Simulation summary

## Tc3NiPd2 in P2_1/m, #11
DFT (r2SCAN) results
net magnetic moment: 0.00 μB/atom

## Bi2Cd3OF10 in R-3m
hybrid DFT (HSE06) results
theoretical least direct gap: 4.02 eV

## TlSbO3 in P6_322, #182, (0001) surface
r²SCAN+rVV10 results
ionization energy: 5.56 eV

## Li7Ba6Cu3MgGe4Si2S24 in P1, #1
DFT (r2SCAN) results
formation energy: -1.37 eV/atom

## LiSrAlN2 in P2_1/c, #14
an estimate of Ce³⁺'s light (PBEsol ΔSCF and a learned potential's force constants, scaled to measurement) results
estimated energy of Ce³⁺'s 5d-4f emission: 1.84 eV

## CsTi9N12 in C2/m, #12
DFT (r2SCAN) results
net magnetic moment: 0.00 μB/atom

## Li6Hf2TiN6 in P-31m, #162
hybrid DFT (HSE06) results
theoretical band gap: 2.43 eV

## Y2PdN in Cmcm, #63, (150) surface
DFT (LDA) results
surface energy: 1.23 J/m2